We ran Tersoff (force field) on zinc-blende Si$_{0.5}$Ge$_{0.5}$ (+2.4% biaxial strain in the (110) plane, other dimensions held) and found that its strain energy is 15.48 meV per atom and its mean in-plane stress (negative in compression) is 4.607 GPa.
When a sheet of TlGaSSe is calculated with PBE, the theoretical smallest direct gap is 0.485 eV.
When beta′-molybdic oxide (-0.5% biaxial strain in the (001) plane) is calculated with PBEsol, the maximum first-shell bond length around oxygen is 1.898 Å and the strain component in the direction normal to (001) is 0.103 %.
When monoclinic Ti$_{5}$Te$_{2}$Se$_{2}$ [C2/m, #12] (-1.2% biaxial strain in the (100) plane) is calculated with PBEsol, the atomic volume is 18.6 A^3/atom.
We ran r2SCAN+rVV10 on tetragonal VWN$_{2}$Se$_{2}$ [P4/mmm, #123] (+3% biaxial strain in the (001) plane, other dimensions held) and found that its magnetic moment per atom is 0.30 μB/atom.
We ran CHGNet 0.3.0 (machine-learned potential) on CoNiO2 [P2/m] (remark: doubtful) and found that its atomic volume is 9.6 A^3/atom.
When tetragonal Nb$_{2}$CN [P4/mmm, #123] is calculated with r2SCAN+rVV10, the theoretical electronic band gap is 0.00 eV.
We ran PBEsol on tetragonal Ti$_{5}$Co$_{11}$ [P4mm, #99] (+0.8% biaxial strain in the (100) plane) and found that its atomic volume is 11.6 A^3/atom.
We ran PET-OMat-S (machine-learned potential) on La2RuAlO6 [P4/mmm] and found that its single-crystal elastic constant C44 is 44.97 GPa, its ν$_{VRH}$ is 0.333, its longitudinal wave speed c$_{L}$ in a polycrystal is 6.349 km/s, its aggregate shear-wave velocity V$_{S}$ is 3.181 km/s and its elastic Debye temperature θ$_{D}$ is 466.7 K.
We ran CHGNet 0.3.0 (machine-learned potential) on B2 VFe and found that its atomic volume is 12.0 A^3/atom. When VFe (Pm-3m) is measured, the volume is 12.32 Å³/atom (diffraction).
We ran EAM (force field) on Ni3Ag3Al2 [Pmm2] (+2% biaxial strain in the (001) plane) and found that its strain energy is 5.033 meV per atom and its mean in-plane stress (negative in compression) is 2.603 GPa.
We ran PBEsol on rhombohedral ordered Cd$_{0.5}$Zn$_{0.5}$Te [R3m, #160] (-0.75% biaxial strain in the (0001) plane) and found that its strain energy is 0.830 meV per atom and its mean in-plane stress (negative in compression) is -0.560 GPa.
We ran PBEsol on stannite-type CZTSe (-0.75% biaxial strain in the (100) plane) and found that its atomic volume is 22.6 A^3/atom. Experiment gives unstrained Cu2ZnSnSe4 (I-42m) a volume of 22.93 Å³/atom (diffraction).
We ran PBE on InP (indium(III) phosphide) (+1% biaxial strain in the (001) plane) and found that its strain energy is 1.353 meV per atom and its mean in-plane stress (negative in compression) is 0.822 GPa.
We ran r2SCAN on GdFePt [Imma] (remark: doubtful: it includes the strain energy of another functional's geometry) and found that its formation energy from the elements is -0.61 eV per atom.
We ran LAK on monoclinic TlAg$_{3}$Se$_{2}$ [C2/m, #12] (-2.4% biaxial strain in the (001) plane, other dimensions held) (remark: doubtful) and found that its hole conductivity effective mass (directional harmonic mean) is 0.422 m₀.